First-principles data

Formula & Symmetry & Case & Method & Remark & Result & experiment \\
\hline
tetragonal In2GaAlSb4 & P-4m2 & uniaxial strain ε = +3% along [001] & r2SCAN & - & cell length a 4.449 angstrom; unit cell dimension c 13.11 angstrom; crystallographic density Dx 5.206 g cm⁻³; mean nearest-neighbour distance 2.731 angstrom; distance from gallium to the closest atom in its first coordination shell 2.697 angstrom; maximum first-shell Ga–neighbour separation r_max 2.697 angstrom & - \\
TiBr4 & C2/c & -1.2% biaxial strain in the (001) plane & r²SCAN+D3(BJ) & - & conduction-band effective mass 4.41 m_0 & - \\
cubic Laves phase Au2Na & - & uniaxial strain ε = +1.5% along [110] & PET-OMAD-S (machine-learned potential) & - & strain energy Es 1.021 meV/atom; uniaxial tensile stress (negative in compression) 1.112 GPa & - \\
Rb2InScSe4 & I-42m & - & PBEsol & - & lowest optical phonon frequency at Γ (imaginary shown as negative) 60.63 1/cm & - \\
tetragonal Ba2ZrSnO6 & P4/mmm & - & SevenNet-0 (machine-learned potential) & - & C44 81.70 GPa; polycrystalline Poisson's ratio ν (Hill average) 0.257; polycrystalline longitudinal sound velocity 6.361 km/s; shear sound speed (polycrystalline) 3.640 km/s; θD from elastic constants 487.8 K & - \\
orthorhombic Ga2BP3 & Imm2 & +1.5% equibiaxial strain in (001) & PBEsol & without LO-TO splitting & highest Γ-point phonon frequency 682 1/cm & - \\
ω-Ti & - & - & rev-vdW-DF2 & - & density of states within about 0.2 eV of the Fermi energy 1.002 states/eV per atom; average Fermi velocity 2.292 10⁵ m/s; polycrystalline shear modulus in the Voigt-Reuss-Hill approximation 59.36 GPa; Young's modulus E in the Hill approximation 152.5 GPa; energy relative to hcp -10.64 meV/atom; polycrystalline Poisson's ratio ν (Hill average) 0.285 & shear modulus 60 GPa (polycrystal, resonant ultrasound), Young's modulus 152 GPa (polycrystal, resonant ultrasound); Ti (α hcp, P63/mmc): Poisson's ratio 0.32 \\
monoclinic Al2TaNbO8 & Cm & - & PET-MAD-S 1.6+D3(BJ) (machine-learned potential) & - & volume 11.8 Å³/atom & - \\